Simulation summary

LAK run on rhombohedral LaFeO3 (No. 167) (remark: doubtful: it includes the strain energy of another functional's geometry) finished: ΔEf = -2.87 eV per atom; vs experimental value: LaFeO3 (Pnma): formation enthalpy -1374 kJ/mol (298 K)
r2SCAN meta-GGA run on CuHf3N4 (No. 221) finished: ΔEf = -1.42 eV per atom
HSE06 hybrid DFT run on La3TeS2 (P-3m1) finished: ΔEf = -2.16 eV per atom
DFT (PBEsol) run on Rb2LaYO4 (No. 10) finished: ΔEf = -2.74 eV per atom